Simulation summary

## graphite (C) in P63/mmc, +2% biaxial strain in the (0001) plane
LDA results
remark: doubtful
lowest optical phonon at the zone centre (negative if imaginary): 38.82 cm⁻¹

## cubic Mn3Ga in Fm-3m, (001) biaxial strain, ε = +1%
PBE results
remark: not the ground state
mean Fermi velocity: 1.501 10⁵ m/s
largest spin moment on one atom: 1.328 μB
energy relative to the unstrained cell: 0.400 meV/atom
mean in-plane stress, positive in tension: 0.871 GPa
expt.: unstrained Mn3Ga (I4/mmm): ordered moment 3 μB (powder, for Mn, neutron diffraction)